First-principles data

Q: What does revPBE0 give for γ-TeO2 (P2_12_12_1, #19) (under uniaxial strain of -3.6% in the [100] direction)?
A: The calculated minimum direct energy gap is 5.232 eV.
When unstrained TeO2 (alpha-TeO2 (paratellurite), P41212) is measured, the smallest direct gap is 3.79 eV (powder, diffuse reflectance spectroscopy).

Q: What does DFT (LDA) give for Cs2Al2P2S (C2/m)?
A: The calculated minimum direct energy gap is 1.939 eV.

Task: estimate the DFT-HSE06 result for CuInGeO4 (I-4, #82) (remark: doubtful).
Answer: calculated minimum direct energy gap 0.987 eV

Q: What does DFT-HSE06 give for YAl3N4 (I-42m, #121)?
A: The calculated minimum direct energy gap is 4.264 eV.

Task: estimate the rVV10 result for LiHgBr3 (C2/m, #12) (-1% biaxial strain parallel to (001)).
Answer: calculated minimum direct energy gap 1.489 eV

Task: estimate the r²SCAN0 result for chalcopyrite ZnSiN2 (+3% biaxial strain parallel to (110)).
Answer: calculated minimum direct energy gap 5.645 eV

Q: What does TASK give for In2BiSbS6 (Pmn2_1, #31) (+0.75% biaxial strain parallel to (100))?
A: The calculated minimum direct energy gap is 2.593 eV.

Task: estimate the LC-ωPBE result for Sr2AlNbO6 (Fm-3m, #225) (+3% equibiaxial strain in (111), other strain components zero).
Answer: calculated minimum direct energy gap 9.857 eV